First-principles data

montroydite (HgO) (space group Pnma) by PBE+D3(BJ) => conduction-band effective mass 1.17 m0
tetragonal SnMgO₂ (space group P4mm, tetragonal) by PBE+D3(BJ) (remark: doubtful) => directionally averaged hole effective mass (harmonic mean) 1.690 m0
tetragonal In₄Sb₂AsP (space group P4̄2m, tetragonal) by DFT-PBE => lattice parameter along the a axis 6.347 angstrom, lattice constant c 6.374 angstrom, density 5.231 g/cm³, mean NN distance 2.698 angstrom
hexagonal NbMoN₂Br₂ (space group P6̄m2, hexagonal) by r²SCAN+rVV10 => calculated bandgap energy 0.0 eV
tetragonal YBiO₂Te (space group I4mm, tetragonal) by DFT (r2SCAN) => calculated bandgap energy 1.1 eV
BiSbTe3 (space group C2/m) by DFT (LDA) => D(E) averaged from about 0.2 eV below to about 0.2 eV above EF 0.055 states/eV per atom
trigonal TiSi₃C₄ (space group P3m1, trigonal), +0.8% equibiaxial strain in (0001) by TPSS => calculated bandgap energy 1.0 eV
hexagonal ScHf₃ (space group P6₃/mmc, hexagonal), under uniaxial strain of +1.6% in the [0001] direction, other dimensions fixed by DFT-PBE => D(E) averaged from about 0.2 eV below to about 0.2 eV above EF 0.768 states/eV per atom, E_strain 3.168 meV per atom, uniaxial stress (+ tensile, − compressive) 2.707 GPa
monoclinic ZrTi₃O₈ (space group P2, monoclinic) by GFN1-xTB (tight binding) (remark: doubtful) => conduction-band effective mass 4.51 m0
stannite Cu2HgGeS4 (space group I-42m), +1.5% biaxial strain in the (001) plane by DFT-PBEsol => volume per atom 20 Å³/atom; vs measured: unstrained Cu2HgGeS4 (I-42m): volume 19.84 Å³/atom (diffraction)
cubic CoGe (cobalt monogermanide) (space group Pm3̄m, cubic) by DFT-PBE => magnetic moment 0.4 μB per atom
orthorhombic NbW₄ (space group Fmmm, orthorhombic) by PET-OMat-S (machine-learned potential) => compression modulus 268 GPa
Zn2AsF (space group R3m), at 2 GPa by PET-OMAD-S (machine-learned potential) => volume per atom 16 Å³/atom
rhombohedral GeSi₇ (space group R3m, rhombohedral) by vdW-DF => calculated bandgap energy 0.8 eV
trigonal HfTi₂MoN₄ (space group P3m1, trigonal), pressure: 4.5 GPa by PET-MAD-S 1.6 (machine-learned potential) => volume per atom 10 Å³/atom
rhombohedral ZnSiN₂ (zinc silicon nitride) (space group R3m, rhombohedral) by r²SCAN+rVV10 => formation energy -0.7 eV per atom